Computed values

TlCuMnSe2 (I-4m2), neutral Cu vacancy, 25-atom cell by r²SCAN (remark: not the ground state) → average outward displacement of the defect's nearest neighbors 0.005 angstrom, maximum host-atom displacement Δr_max 0.129 angstrom
rhombohedral zinc telluride (R-3m, #166), two-dimensional crystal, 2 layers by LDA → ionization potential (IP) 4.99 eV; vs measured: ZnTe (phase not stated): ionisation energy 5.76 eV (photothreshold)
monoclinic ruthenium diselenide (C2/m, #12) by r²SCAN+D3(BJ) → ΔEf -0.40 eV atom⁻¹; vs measured: RuSe2 (Pa-3): formation enthalpy -162.1 kJ/mol (298.15 K, static decomposition pressures)
1T-titanium(IV) sulfide, substitutional Zn impurity at the Ti site (Zn_Ti), 1 in 9 by HSE (remark: doubtful: it includes the strain energy of another functional's geometry) → substitution energy 5.53 eV
Ti4Pd4Au3 (I4/mmm), (001) surface, 15.7 Å film by r²SCAN → ⟨dNN⟩ 2.702 angstrom, separation of the film's two opposite outermost atomic planes 14.24 angstrom, minimum interatomic distance 2.662 angstrom
hexagonal dinickel germanide (P63/mmc, #194), substitutional Zn impurity at the Ge site (Zn_Ge), 1 in 12 by r²SCAN+SOC → substitution energy 0.07 eV
monoclinic Zn5Cu2Rh (C2/m, #12), neutral Zn vacancy (V_Zn) (next to 4 Cu, 2 Rh and 6 Zn), 32-atom cell by BEEF-vdW → DOS near EF (about ±0.4 eV) 0.287 states/eV per atom
BaCaRuAlO6 (F-43m) by LDA (VWN) (remark: not the ground state) → net magnetic moment μ 0.20 μ_B/atom
monoclinic Sc3AsSe2(010) slab (C2/m, #12), 11.5 Å film by GGA-PBEsol → work function 3.61 eV
V4Cr5 (I4/mmm), (110) surface, 12.2 Å film by GGA-PBEsol → work function 4.88 eV
TaNb4Se2S2 (C2/m) by r²SCAN+SOC → DOS near EF (about ±0.4 eV) 0.491 states/eV per atom
monoclinic GeSeTe (C2, #5), neutral Te antisite on the Se site (Te_Se), 36-atom cell by GGA-PBEsol → average outward displacement of the defect's nearest neighbors 0.083 angstrom, maximum host-atom displacement Δr_max 0.099 angstrom